{"compound": "RhMn₂Se₄", "space_group": "Cm", "method": "r2SCAN", "remark": "without LO-TO splitting", "maximum zone-center phonon frequency (no LO-TO splitting) [cm^-1]": 241}
{"compound": "MoVSrO₆", "space_group": "P1", "method": "r2SCAN+U", "remark": "without LO-TO splitting", "maximum zone-center phonon frequency (no LO-TO splitting) [cm^-1]": 808}
{"compound": "Pb9(ClO4)2F16", "space_group": "R-3", "method": "r2SCAN+rVV10", "remark": "without LO-TO splitting", "maximum zone-center phonon frequency (no LO-TO splitting) [cm^-1]": 1108}
{"compound": "WOI₃", "space_group": "P4₂/mnm", "method": "r2SCAN+U+rVV10", "remark": "without LO-TO splitting", "maximum zone-center phonon frequency (no LO-TO splitting) [cm^-1]": 485}
{"compound": "clinopyroxene magnesium metagermanate", "space_group": "C2/c", "expt.": "highest zone-centre phonon = 859 cm⁻¹ (powder, micro-Raman spectroscopy)", "method": "r2SCAN", "remark": "without LO-TO splitting", "maximum zone-center phonon frequency (no LO-TO splitting) [cm^-1]": 858}
{"compound": "Mg4NF5", "space_group": "C2/m", "method": "r2SCAN", "remark": "without LO-TO splitting", "maximum zone-center phonon frequency (no LO-TO splitting) [cm^-1]": 635}
{"compound": "SnCdCu₂Te₂Se₂", "space_group": "Fmm2", "method": "r2SCAN+rVV10", "remark": "without LO-TO splitting", "maximum zone-center phonon frequency (no LO-TO splitting) [cm^-1]": 212}
{"compound": "B19 TiPd", "space_group": "Pmma", "method": "r2SCAN", "remark": "without LO-TO splitting", "maximum zone-center phonon frequency (no LO-TO splitting) [cm^-1]": 224}